SrAl₂SnO₆ (R32) by PBE → calculated band gap 0.76 eV
Sn3SiC4 (P-43m), +1.6% biaxial strain in the (001) plane by HSE06@PBE → calculated band gap 2.15 eV
Ba₂ZrSnO₆ (P4/mmm), +3% (100) biaxial strain, out-of-plane dimension fixed by PBE → calculated band gap 1.66 eV [experiment: unstrained BaZr0.5Sn0.5O3 (alloy, Pm-3m): band gap = 4.2 eV (UV-vis diffuse reflectance at room temperature)]
Li₄In₂SbAs (P4/mmm) by revPBE → calculated band gap 0.00 eV
InScN2 (P3m1), +1% uniaxial strain along [1-100] by PBE0 → calculated band gap 3.16 eV
In₅GaAs₆ (Cm) by r2SCAN → calculated band gap 0.00 eV
zinc-blende CdS (F-43m) by PBE0 → calculated band gap 2.61 eV [experiment: band gap = 2.42 eV (sphalerite, 298 K)]
perovskite KMgF₃, +3% (001) biaxial strain, out-of-plane dimension fixed by GW (G0W0@LDA) → calculated band gap 11.21 eV